First-principles data

We ran DFT-r2SCAN on Sc2CuIn in P4/mmm and found that its theoretical density is 5.661 g/cm^3, its average nearest-neighbour interatomic distance is 2.885 Å, its a-axis length is 3.331 Å, its c-axis length is 7.091 Å and its mean bond length between the Cu site and its 8 nearest neighbours is 2.815 Å.

We ran DFT-HSE06 on Cd<sub>4</sub>SbAsI<sub>2</sub> in No. 82 and found that its theoretical density is 5.125 g/cm^3, its average nearest-neighbour interatomic distance is 2.734 Å, its a-axis length is 6.602 Å, its c-axis length is 13.38 Å, its mean bond length at the As site for 4-fold coordination is 2.575 Å and its mean bond length at the Sb site for 4-fold coordination is 2.735 Å.

We ran DFT-HSE06 on Sr2BiNbO6 in C2/m and found that its theoretical density is 6.482 g/cm^3, its average nearest-neighbour interatomic distance is 2.123 Å, its a-axis length is 10.12 Å, its lattice parameter b is 5.913 Å, its c-axis length is 5.949 Å and its angle between the a and c axes of the conventional cell is 124.4 degrees.

We ran DFT-r2SCAN on the Nb-Mo-Ag-Al compound Nb<sub>3</sub>Mo<sub>3</sub>AgAl in No. 146 and found that its theoretical density is 8.819 g/cm^3, its average nearest-neighbour interatomic distance is 2.566 Å, its a-axis length is 7.216 Å, its c-axis length is 8.786 Å and its mean bond length between the Ag site and its 12 nearest neighbours is 2.862 Å.

We ran DFT-r2SCAN on the Mg-La-Zr compound Mg<sub>6</sub>LaZr in No. 123 and found that its theoretical density is 3.241 g/cm^3, its average nearest-neighbour interatomic distance is 3.107 Å, its a-axis length is 5.170 Å, its c-axis length is 7.205 Å and its mean bond length between the Zr site and its 8 nearest neighbours is 3.060 Å.

When lanthanum rhodium germanide (LaRhGe<sub>3</sub>) in No. 107 is calculated with DFT-r2SCAN, the theoretical density is 7.690 g/cm^3, the average nearest-neighbour interatomic distance is 2.590 Å, the a-axis length is 4.435 Å, the c-axis length is 10.09 Å and the mean bond length between the Rh site and its 5 nearest neighbours is 2.440 Å. In experiments on it, a = 4.423 Å (single crystal, 300 K, single-crystal X-ray diffraction).

When the Sc-Ag compound Sc<sub>3</sub>Ag<sub>2</sub> in No. 164 is calculated with DFT-r2SCAN, the theoretical density is 5.178 g/cm^3, the average nearest-neighbour interatomic distance is 2.878 Å, the a-axis length is 4.725 Å, the c-axis length is 5.815 Å and the mean bond length between the Ag site and its 11 nearest neighbours is 3.001 Å.

We ran DFT-r2SCAN on lutetium titanium silicide (LuTiSi) in No. 129 and found that its theoretical density is 7.166 g/cm^3, its average nearest-neighbour interatomic distance is 2.763 Å, its a-axis length is 3.971 Å, its c-axis length is 7.373 Å and its mean bond length between the Si site and its 9 nearest neighbours is 2.821 Å. Experimentally, it has a = 3.974 Å (powder X-ray diffraction).

We ran DFT-r2SCAN on the Sc-Ti-Mn compound ScTiMn<sub>4</sub> in No. 216 (remark: doubtful) and found that its theoretical density is 5.208 g/cm^3, its average nearest-neighbour interatomic distance is 2.745 Å, its a-axis length is 7.360 Å and its mean bond length between the Mn site and its 6 nearest neighbours is 2.602 Å.

We ran DFT-r2SCAN on the Zr-Ni-Zn compound Zr<sub>2</sub>NiZn in No. 123 and found that its theoretical density is 7.360 g/cm^3, its average nearest-neighbour interatomic distance is 2.803 Å, its a-axis length is 3.277 Å, its c-axis length is 6.439 Å and its mean bond length between the Ni site and its 12 nearest neighbours is 2.939 Å.

When In3BP3Sb in Amm2 is calculated with DFT-r2SCAN, the theoretical density is 4.979 g/cm^3, the average nearest-neighbour interatomic distance is 2.307 Å, the a-axis length is 4.062 Å, the lattice parameter b is 8.055 Å, the c-axis length is 11.62 Å and the mean bond length between the In site and its 4 nearest neighbours is 2.587 Å.

When zirconium aluminum boride (ZrAlB<sub>4</sub>) in No. 47 (1/1 superlattice) is calculated with DFT-r2SCAN, the theoretical density is 4.752 g/cm^3, the average nearest-neighbour interatomic distance is 1.985 Å, the a-axis length is 3.104 Å, the lattice parameter b is 3.422 Å, the c-axis length is 5.312 Å and the mean bond length at the Zr site for 12-fold coordination is 2.486 Å.

When Ba4LiAg3P4 in Imm2 is calculated with DFT-HSE06, the theoretical density is 5.346 g/cm^3, the average nearest-neighbour interatomic distance is 2.862 Å, the a-axis length is 4.504 Å, the lattice parameter b is 17.75 Å, the c-axis length is 7.798 Å and the mean bond length at the Ag site for 3-fold coordination is 2.608 Å.

When KMgN<sub>3</sub>O<sub>6</sub> in No. 146 is calculated with DFT-r2SCAN, the theoretical density is 2.530 g/cm^3, the average nearest-neighbour interatomic distance is 1.481 Å, the a-axis length is 7.277 Å, the c-axis length is 8.646 Å and the mean bond length between the K site and its 12 nearest neighbours is 2.966 Å.

We ran DFT-r2SCAN on monoclinic AlNbO4 in C2/m and found that its theoretical density is 4.329 g/cm^3, its average nearest-neighbour interatomic distance is 1.859 Å, its a-axis length is 12.13 Å, its lattice parameter b is 3.767 Å, its c-axis length is 6.482 Å and its angle between the a and c axes of the conventional cell is 107.8 degrees. Experimentally, it has a = 12.156, b = 3.735, c = 6.489 Å (X-ray powder diffraction, on the paper's own axes).

We ran DFT-r2SCAN on AlN in F-43m (-3% biaxial strain in the (001) plane) and found that its theoretical density is 3.375 g/cm^3, its average nearest-neighbour interatomic distance is 1.873 Å, its shortest center-to-vertex distance in the Al coordination polyhedron is 1.873 Å, its distance from aluminum to the furthest atom in its first coordination sphere is 1.873 Å and its ε<sub>⊥</sub> (normal to the (001) plane) is 2.948 %. When unstrained AlN (wurtzite, P63mc) is measured, the density is 3230 kg/m³, or 3.23 g/cm³ (300 K).